formula	symmetry	case	experiment	method	remark	mean atomic volume [Å³ per atom]
Al₂NP	P3m1	biaxial ε_∥ = -1%, (0001) plane	-	AM05	-	14.7
HfVN₂	P6̄m2	-	-	PBE	-	10.2
hexagonal La2O2S	P-3m1	-	volume 19.70 Å³/atom (diffraction)	MACE-MPA-0 (machine-learned potential)	-	19.9
BaAlSn	P-6m2	-	-	r²SCAN	-	32.5
Hf2SSe3	P3m1	+2.4% uniaxial strain along [11-20]	-	PET-OMat-S+D3(BJ) (machine-learned potential)	-	23.9
WMoCo₆	P6̄m2	-	-	PBE	-	11.5
HfZrTi₂Si₈	Cm	biaxial ε_∥ = +0.8%, (001) plane	-	PET-OMAD-S (machine-learned potential)	-	15.2
Mo₄CP₂	P6̄2m	-	-	PBE	-	13.4
Sn2SiN4	Fd-3m	-	-	PBEsol	-	11.4
TiCo₃Al₂	P3̄m1	-	-	PET-OMat-S (machine-learned potential)	-	12.1
CsCl-type HfCo	-	at 12 GPa	HfCo (Pm-3m) at ambient pressure: volume 15.84 Å³/atom (diffraction)	MS2	not the ground state; doubtful	14.6
HfZr₂TiO₈	C222	-	-	SCAN	-	13.4
Ge3Si3N8	Imm2	+1% biaxial strain in the (001) plane	-	PET-OMat-S+D3(BJ) (machine-learned potential)	-	9.2
Gd₁₄Sn₃As₁₂	R3	-	-	PBE+U	-	25.4
ε-GaTe	-	-	GaTe (C2/m): volume 29.94 Å³/atom (diffraction)	rev-vdW-DF2	-	30.7
Pb3HfTi2O9	P-3m1	-1% biaxial strain in the (10-10) plane	-	MACE-MPA-0 (machine-learned potential)	-	13.1
51R-SiC	-	-	volume 10.34 Å³/atom (51-layer polytype, diffraction)	EDIP (force field)	-	10.4
HfPtSe₄	P2/m	-	-	PBE+D3(BJ)	-	22.4
V₂O₅	R3̄m	-	V2O5 (Pmmn): volume 12.91 Å³/atom (diffraction)	PBEsol	doubtful: it relaxed to a cell whose proportions differ from the given one's by over 8%	15.3
HfSiO₄	F4̄3m	-	HfSiO4 (I41/amd): volume 10.73 Å³/atom (diffraction)	MACE-MPA-0+D3(BJ) (machine-learned potential)	-	23.3
La₂CuAl	P4/mmm	-1.5% [001] uniaxial strain	-	PET-OMAD-S (machine-learned potential)	doubtful: it relaxed to a cell whose proportions differ from the given one's by over 8%	24.0
D022 VNi₃	-	at 8 GPa	VNi3 (I4/mmm) at ambient pressure: volume 11.14 Å³/atom (diffraction)	MEAM (force field)	-	11.6
W₅Mo₂	Fmmm	biaxial ε_∥ = +3%, (001) plane	-	PET-OMat-S (machine-learned potential)	-	16.6
SnSiGeC	R3m	-	-	WC	-	18.8
AgI-IV	-	biaxial ε_∥ = +3%, (001) plane	unstrained AgI (P6mm): volume 34.45 Å³/atom (diffraction)	PBE+D3	-	32.0
ferruccite (NaBF₄)	Cmcm	-	volume 12.11 Å³/atom (diffraction)	r²SCAN	-	11.6
Fe₃Co₂Ni	P4/mmm	+1% [001] uniaxial strain	-	LDA	-	10.6
Al₅BN₃P₃	Cm	-	-	PBEsol	-	13.8
cubic Laves phase LuAl₂	-	-	-	WC	-	18.8
ZnSnO2	Imma	-	-	SevenNet-l3i5 (machine-learned potential)	-	18.6
Pb3CdSe4	C2/m	-	-	rSCAN	-	27.7
LiAgFeTe₂	C2/m	at 3 GPa	-	MACE-MPA-0 (machine-learned potential)	not the ground state	24.2